orthorhombic copper silver titanium telluride (Cu3AgTiTe4) in I222; DFT-PBEsol; volume 24 Å³/atom
tetragonal Ba2BiCa2SSb in I4mm; SevenNet-0 (machine-learned potential); volume 36 Å³/atom
orthorhombic perovskite InLaO3; hybrid DFT (HSE06); volume 14 Å³/atom; vs measured: volume = 13.97 Å³/atom (295 K, diffraction)
orthorhombic hafnium zirconium iron arsenide (Hf4Zr2FeAs2) in Amm2; DFT-PBEsol; volume 18 Å³/atom
monoclinic ordered WAl0.5In0.5O4 in Cm; SOGGA; volume 11 Å³/atom
tetragonal LuMgNO in P4/mmm; DFT-PBEsol; volume 12 Å³/atom
Cu2Au7 in P-31m; DFT-PBEsol; volume 16 Å³/atom
tetragonal rubidium palladium hydride (Rb2PdH4) in P42/mnm; DFT-PBEsol; volume 20 Å³/atom; vs measured: volume = 20.60 Å³/atom (diffraction)
PtIn2 in Fm-3m; PET-OMat-S (machine-learned potential); volume 23 Å³/atom; vs measured: volume = 21.37 Å³/atom (diffraction)
orthorhombic beryllium zinc sulfide (BeZnS2) in Pna21; r2SCAN+D3(BJ); volume 17 Å³/atom
monoclinic ordered ZnS0.25Se0.75 in Cm; hybrid DFT (HSE06); volume 22 Å³/atom
tetragonal S2Si in P42/nmc; r2SCAN+D3(BJ); volume 21 Å³/atom; vs measured: S2Si (I-42d): volume = 21.34 Å³/atom (diffraction)
ScCr3W2 in Cm; DFT (r2SCAN); volume 14 Å³/atom
monoclinic AsBaPSb in Cm; hybrid DFT (HSE06); volume 30 Å³/atom
monoclinic ordered CuI2Br0.5Cl0.5 in Pm; DFT-PBEsol; volume 30 Å³/atom
monoclinic Co3Ge2NiSi2Ti2 in C2; r2SCAN+rVV10; volume 13 Å³/atom